Calculated properties

Compound, Space group, Case, Functional, Remark, Computed min. direct gap [eV], experiment
willemite-II trisilicon tetranitride, -, -, PBEsol, -, 4.138, "Si3N4 (c (cubic), Fd-3m): band gap 4.8 eV"
In2Ga3Al3N8, Cm, +1% uniaxial strain along [001], PBE, -, 1.241, -
rhombohedral Al1 Ga3 P5 Tl1, No. 160, -, SCAN, -, 0.837, -
cubic Cs1 F6 K1 Pt1, No. 216, -, PBE, -, 2.689, -
Bi2Se3, Pnma, at 3 GPa, r2SCAN+rVV10, -, 1.006, "Bi2Se3 (tetradymite type, R-3m) at ambient pressure: band gap 0.28 eV"
TiSe₂ (titanium(IV) selenide), -, "two-dimensional crystal, at the lattice parameters of TiS₂", HSEsol, -, 0.998, -
SrC2N2Te2, C2/c, -, HSE06@PBE, -, 3.299, -
rhombohedral BaTiO3, R3m, +4.5% biaxial strain in the (0001) plane, GW (G0W0@LDA), -, 4.789, "unstrained BaTiO3 (P4mm): smallest direct gap 3.05 eV (298 K, optical absorption)"
hexagonal Ga1 S1 Se1 Tl1, No. 187, -, r2SCAN+D3(BJ), doubtful: the gap is so narrow that the bands may be crossed or inverted, 0.091, -
tetragonal ordered Zr₀.₆Hf₀.₄O₂, No. 139, under 1.5 GPa pressure, r2SCAN+rVV10, -, 4.010, -
half-Heusler zirconium nickel stannide, -, biaxially strained by +1% in the (001) plane, LDA, -, 0.837, "unstrained ZrNiSn (half-Heusler, F-43m): smallest direct gap 1.0 eV (single crystal, optical reflectivity with Kramers-Kronig analysis)"
rutile germanium oxide, No. 136, biaxially strained by +2% in the (100) plane, RPBE+D3, -, 0.820, "unstrained GeO2 (rutile, P42/mnm): band gap 4.68 eV (10 K, optical absorption)"
orthorhombic O6 Pb2 Sn1 Ti1, No. 25, sheared by +2.25% between the [100] and [010] axes, HSEsol, -, 3.005, -
tetragonal Al1 N3 Sc2, No. 139, -, HSEsol, -, 1.422, -
NiAs-type magnesium selenide, -, -, r2SCAN, -, 3.263, "MgSe (zinc blende, F-43m): band gap 4.05 eV (300 K)"
InGaN2, P3m1, +2% biaxial strain in the (0001) plane, HSE06@PBE, -, 1.084, "In0.5Ga0.5N (alloy, wurtzite, P63mc): band gap 1.75 eV (film, 295 K, optical absorption)"
mullite-type Bi₂Al₄O₉, -, biaxially strained by -1% in the (001) plane, PBE0@PBE, -, 4.650, -
trigonal As3 Bi1 Ca3 P2 Zn6, No. 157, [112̄0] axis strained uniaxially by -0.8%, HSEsol, -, 1.073, -
monoclinic PbTeO₃ (lead(II) tellurite), No. 11, [010] axis strained uniaxially by +1%, HSE06@PBE, -, 3.452, -
CuAu-ordered GaP₀.₅As₀.₅, -, biaxially strained by -1% in the (100) plane, HSE06@PBE, -, 1.657, "GaP0.5As0.5 (alloy, F-43m): smallest direct gap 2.04 eV (polycrystal, 1e+17 carriers per cm³, 300 K, electroreflectance)"
InAlO3, R32, -, HSE06@PBE, -, 4.564, -
CdI₂ (cadmium(II) iodide), -, two-dimensional crystal, revPBE, -, 2.735, -
monoclinic ordered InSe₀.₂₅S₀.₇₅, No. 6, sheared by +2.4% between the [001] and [010] axes, HSE03, -, 1.990, -
θ-Al2O3, C2/m, -, GW (G0W0@PBE), -, 7.547, Al2O3 (R-3c): band gap 9.6 eV (XPS valence edge plus core-level electron energy loss onset)